Computed values

NiBeAs in F-43m, cubic | DFT-r2SCAN | volume: 12.6 Å³/atom
GaAlF6 in P312 | PBE0 | volume: 10.4 Å³/atom
Cd2ZnGaSi2As5S in P1, triclinic | HSEsol | volume: 22.6 Å³/atom
Ca6Ta7N14 in R-3, rhombohedral | DFT-r2SCAN | volume: 12.3 Å³/atom
TaOsP in Pnma, orthorhombic | DFT-r2SCAN | volume: 14.2 Å³/atom
FePt2Zn in P4/mmm | DFT-r2SCAN | volume: 14.0 Å³/atom
(S12)(CO2) in R-3m, rhombohedral | HSE06+D3 | volume: 24.5 Å³/atom
Ca3Mg6SnGeSi3 in P6_3, hexagonal | DFT-r2SCAN | volume: 22.6 Å³/atom
Zn4Be3Si3O13 in P-43n, cubic | DFT-r2SCAN | volume: 10.8 Å³/atom
YPt3O6 in Cmmm, orthorhombic | DFT-PBEsol | volume: 12.1 Å³/atom
InAlO3 in Pnma, orthorhombic | DFT-r2SCAN | volume: 11.9 Å³/atom
KSbS2 in C2/c, monoclinic | r2SCAN+rVV10 | volume: 28.6 Å³/atom
Y5Mo2O12 in C2, monoclinic | r2SCAN+U | volume: 13.2 Å³/atom; vs experiment: Y5Mo2O12 (C2/m): volume 13.10 Å³/atom (diffraction)
Hg3Te2I2 in Cmm2, orthorhombic | r2SCAN+rVV10 | volume: 37.0 Å³/atom; vs experiment: Hg3Te2I2 (C2/c): volume 34.77 Å³/atom (diffraction)
Hf3Zr2C2 in Cm, monoclinic | DFT-r2SCAN | volume: 17.4 Å³/atom
Li2RhIr in P-6m2 | r2SCAN+rVV10 | volume: 13.1 Å³/atom